PET-MAD-S 1.6 (machine-learned potential) gives SiTa (P213) a volume of 15.3 Å³ per atom.
r²SCAN gives GaAsO4 (Cmmm) a volume of 9.6 Å³ per atom. In experiments on GaAsO4 (P3121), the volume is 13.61 Å³/atom (173 K, diffraction).
r²SCAN gives S4SrW (I41/a) a volume of 26.5 Å³ per atom.
LDA predicts that CaTiF6 (Fm-3m) (remark: doubtful: the cell's symmetry or starting geometry may have kept it from a lower structure) has a volume of 16.7 Å³ per atom. In the lab, CaTiF6 (R-3m) shows a volume of 16.99 Å³/atom (diffraction).
HSE gives AuZnZr2 (Cmmm) a volume of 19.1 Å³ per atom.
r²SCAN gives BaF6LiZn (P312) a volume of 14.5 Å³ per atom.
GGA-PBEsol predicts that WRh2Al (P4/mmm) has a volume of 13.8 Å³ per atom.
PET-OMat-S (machine-learned potential) gives AlInSb2 (P3m1) (under biaxial strain of -0.75% in the (0001) plane) a volume of 32.9 Å³ per atom.
LDA predicts that TaAu5 (C2/m) (+1.5% biaxial strain in the (001) plane) has a volume of 17.0 Å³ per atom.
r2SCAN+rVV10 predicts that Al3Ni5 (Cmmm) (under biaxial strain of +2% in the (010) plane) has a volume of 11.5 Å³ per atom.
HSE predicts that Fe9Ge (C2/m) has a volume of 12.5 Å³ per atom.
GGA-PBEsol predicts that BIn2P3 (I-4m2) (under biaxial strain of -1% in the (001) plane) has a volume of 19.8 Å³ per atom.
r²SCAN gives LaAgZnIn (F-43m) a volume of 22.6 Å³ per atom.
r²SCAN predicts that AgPd (I41/amd) has a volume of 16.0 Å³ per atom.
OFR2 gives Al2LaPt3 (P6/mmm) a volume of 17.9 Å³ per atom.
PET-MAD-S 1.6 (machine-learned potential) gives AsBaBrSr (R3m) a volume of 35.9 Å³ per atom.